DFT results

LAK gives orthorhombic Co$_2$C (Pnnm, orthorhombic) a theoretical band gap of 0.00 eV.

GW (G0W0 from PBE) gives trigonal Zn$_4$SeTe$_3$ (P3m1, trigonal) a theoretical band gap of 1.32 eV.

GW (G0W0 from PBE) predicts that trigonal SiSn (P3m1, trigonal) (remark: doubtful: the step to a band edge, which was taken from another method's bands, may not hold here) has a theoretical band gap of 0.69 eV.

revTPSS gives TiNbRu2 (P4/mmm) (+2% biaxial strain in the (001) plane) a theoretical band gap of 0.00 eV.

HSE06 hybrid DFT gives tetragonal SnHfSi$_2$O$_8$ (I$\bar{4}$m2, tetragonal) a theoretical band gap of 4.63 eV.

DFT (PBE) predicts that shandite-type Sn$_2$Ni$_3$S$_2$ (R$\bar{3}$m, rhombohedral) has a theoretical band gap of 0.00 eV. As measured, Sn2Ni3S2 (R-3m) has a band gap of 0 eV (metallic, no gap).

GW (G0W0 from PBE) predicts that monoclinic PtZrS$_4$ (P2/m, monoclinic) ((100)-plane biaxial strain: -4.5%, cell clamped out of plane) (remark: doubtful: the step to a band edge, which was taken from another method's bands, may not hold here) has a theoretical band gap of 0.81 eV.

RPBE predicts that PbFCl (F-43m) has a theoretical band gap of 3.97 eV. Experiment gives PbFCl (P4/nmm) an optical gap of 4.59 eV (single crystal, transmission edge).

rev-vdW-DF2 predicts that hexagonal CO$_2$ (P6$_4$22, hexagonal) has a theoretical band gap of 6.02 eV.

HSE06 hybrid DFT gives an ultrathin sheet of InLiCl$_4$ a theoretical band gap of 4.89 eV.

DFT-LDA predicts that NbCrN2 (P4/mmm) (+1.5% uniaxial strain along [100]) has a theoretical band gap of 0.00 eV.

HSE06 hybrid DFT gives tetragonal Fe$_2$MgO$_4$ (I4$_1$/amd, tetragonal) (-2.4% strain along the [100] axis, no transverse cell relaxation) a theoretical band gap of 2.73 eV.

HSE06@PBE gives trigonal Zn$_2$MgO$_3$ (P3m1, trigonal) (biaxially strained by +1.5% in the (0001) plane) a theoretical band gap of 2.95 eV. As measured, Zn2MgO3 (alloy, P63mc) has a band gap of 3.99 eV (film, optical transmission).

HSE06 hybrid DFT gives a sheet of GeBi2S2Te2 (+3.2% uniaxial strain in its plane, at right angles to a shortest lattice vector) a theoretical band gap of 1.11 eV.

PBE0@PBE gives tetragonal Y$_8$O$_8$STe$_3$ (P4/mmm, tetragonal) (under an applied pressure of 2 GPa) a theoretical band gap of 2.67 eV.

PBE0 predicts that La2O3 (Ia-3) (on the lattice of Gd2O3) has a theoretical band gap of 5.65 eV. Experiment gives La2O3 (C-form, Ia-3) an optical gap of 5.6 eV (film, onset of strong absorption, UV absorption edge).

HSE06@PBE gives monoclinic Al$_6$GaInN$_8$ (Pm, monoclinic) a theoretical band gap of 3.75 eV.

HSE06 hybrid DFT gives orthorhombic TiZrPb$_2$O$_6$ (Pmm2, orthorhombic) a theoretical band gap of 3.69 eV.

r2SCAN meta-GGA predicts that AuCrS2 (R-3m) has a theoretical band gap of 1.05 eV.

DFT (PBE) predicts that ζ-Fe2N-type W$_2$C (+2.4% strain along the [001] axis, no transverse cell relaxation) has a theoretical band gap of 0.00 eV. When unstrained W2C (orthorhombic, Pbcn) is measured, the band gap is 0 eV (metallic, no gap).

PBE+D3(BJ) predicts that orthorhombic SnO (Pmn2$_1$, orthorhombic) (under uniaxial strain of -1% in the [001] direction) has a theoretical band gap of 1.26 eV. In the lab, unstrained SnO (P4/nmm) shows a band gap of 0.7 eV (indirect, approximate).

HSE06 hybrid DFT predicts that wurtzite AlAs (P63mc) has a theoretical band gap of 2.47 eV. As measured, AlAs (F-43m) has a band gap of 2.15 eV (300 K).

GW (G0W0 from PBE) gives MgPbSSe (R3m) a theoretical band gap of 1.34 eV.

PBE0@PBE predicts that B1 ZnO (+2% strain along the [110] axis, no transverse cell relaxation) has a theoretical band gap of 3.26 eV. In experiments on unstrained ZnO (wurtzite, P63mc), the band gap is 3.37 eV.

LAK predicts that orthorhombic Zn$_4$W$_3$Ti$_3$ (Amm2, orthorhombic) has a theoretical band gap of 0.00 eV.

r²SCAN+SOC predicts that tetragonal Tl$_5$Sb$_4$Bi (I$\bar{4}$m2, tetragonal) has a theoretical band gap of 0.00 eV.

MS2 predicts that alpha-hexacelsian (Al$_2$BaSi$_2$O$_8$) has a theoretical band gap of 5.39 eV.

HSEsol gives an ultrathin sheet of Mo$_3$WO$_{12}$ (in-plane uniaxial ε = +0.5%, ⊥ shortest lattice translation) a theoretical band gap of 1.06 eV.

DFT (PBEsol) gives SiC (P3m1) a theoretical band gap of 1.63 eV. When SiC (4H, P63mc) is measured, the band gap is 3.27 eV.

PBE0@PBE predicts that In2TeSe (P3m1) has a theoretical band gap of 1.37 eV.

DFT (PBE) predicts that monoclinic In$_2$ScYN$_4$ (Cm, monoclinic) (biaxially strained by +1% in the (100) plane) has a theoretical band gap of 0.97 eV.

HSE06@PBE predicts that orthorhombic Sb$_2$WO$_6$ (Aea2, orthorhombic) (biaxially strained by +4.5% in the (010) plane) has a theoretical band gap of 3.18 eV. As measured, Sb2WO6 (P-1) has a band gap of 2.42 eV (nanostructure, UV-vis absorption edge of a suspension).